Simulation summary

Li6S2ClI in P4/mmm
functional: DFT-PBE
remark: without LO-TO splitting
top zone-centre optical mode: 580 1/cm

InBPAs in R3m
functional: PET-MAD-S 1.6 (machine-learned potential)
remark: without LO-TO splitting
top zone-centre optical mode: 804 1/cm

tungsten molybdenum oxide (W3MoO12) in P4
functional: PET-MAD-S 1.6 (machine-learned potential)
remark: without LO-TO splitting
top zone-centre optical mode: 1026 1/cm

GeC3O8 in C2
functional: DFT-PBEsol
remark: without LO-TO splitting
top zone-centre optical mode: 1205 1/cm

Sb4STe5 in Pm
functional: PET-OMat-S+D3(BJ) (machine-learned potential)
remark: without LO-TO splitting
top zone-centre optical mode: 218 1/cm

scandium thallium telluride (ScTlTe2) in I4/mcm
functional: PET-MAD-S 1.6 (machine-learned potential)
remark: without LO-TO splitting
top zone-centre optical mode: 267 1/cm

InB5N6 in Cm
functional: PET-MAD-S 1.6 (machine-learned potential)
remark: without LO-TO splitting
top zone-centre optical mode: 1276 1/cm

TiFeCoNi intermetallic in P4mm
functional: SevenNet-0 (machine-learned potential)
remark: without LO-TO splitting
top zone-centre optical mode: 261 1/cm

NbHfCN in P4/mmm, (001) plane strained biaxially by +1%
functional: SevenNet-0 (machine-learned potential)
remark: without LO-TO splitting
top zone-centre optical mode: 472 1/cm

MgAg2In in Fm-3m, on the lattice of MgAg2Cd
functional: PET-OMat-S (machine-learned potential)
remark: without LO-TO splitting
top zone-centre optical mode: 194 1/cm

Ag2SeTe in R-3m
functional: PET-OMat-S (machine-learned potential)
remark: without LO-TO splitting
top zone-centre optical mode: 130 1/cm

hcp Mg, under uniaxial strain of +2.25% in the [11-20] direction, other dimensions fixed
functional: MACE-MPA-0 (machine-learned potential)
remark: without LO-TO splitting
top zone-centre optical mode: 217 1/cm
experiment: unstrained Mg (hcp, P63/mmc): highest zone-centre phonon = 7.23 THz (290 K, Γ3+ mode, from force-constant fit to measured phonon data)

beta-CsCl
functional: PET-OMAD-S (machine-learned potential)
remark: without LO-TO splitting
top zone-centre optical mode: 96 1/cm
experiment: CsCl (Pm-3m): highest zone-centre phonon = 101 cm⁻¹ (film, far-infrared transmission)

PtPdGa2 in P4/mmm
functional: AM05
remark: without LO-TO splitting
top zone-centre optical mode: 201 1/cm

hafnium platinum silicide (HfPtSi) in Pnma
functional: DFT-PBE
remark: without LO-TO splitting
top zone-centre optical mode: 380 1/cm

Li4OI2 in I4/mmm
functional: DFT-PBEsol
remark: without LO-TO splitting
top zone-centre optical mode: 568 1/cm

indium telluride (InTe) in P6_3/mmc, (0001) plane strained biaxially by -2.4%
functional: PBE+D3(BJ)
remark: without LO-TO splitting
top zone-centre optical mode: 210 1/cm

Cu2InAlO4 in P-3m1
functional: MACE-MPA-0 (machine-learned potential)
remark: without LO-TO splitting
top zone-centre optical mode: 711 1/cm

TiSi2 in Fm-3m
functional: vdW-DF-cx
remark: without LO-TO splitting
top zone-centre optical mode: 302 1/cm

copper indium aluminum oxide (Cu4In3AlO8) in C2/m
functional: SevenNet-l3i5 (machine-learned potential)
remark: without LO-TO splitting
top zone-centre optical mode: 668 1/cm

wurtzite GaAs in P63mc, -1.2% biaxial strain in the (0001) plane
functional: GFN1-xTB (tight binding)
remark: without LO-TO splitting
top zone-centre optical mode: 226 1/cm
experiment: GaAs (P63mc): highest zone-centre phonon = 267 cm⁻¹ (nanostructure, Raman scattering at room temperature)

zirconium hafnium silicide (ZrHf7Si8) in Pmmm
functional: PET-MAD-S 1.6 (machine-learned potential)
remark: without LO-TO splitting
top zone-centre optical mode: 342 1/cm

SnPtTe4 in P-3m1
functional: rVV10
remark: without LO-TO splitting
top zone-centre optical mode: 151 1/cm

ZrNbAu2 intermetallic in Amm2
functional: PET-OMat-S (machine-learned potential)
remark: without LO-TO splitting
top zone-centre optical mode: 173 1/cm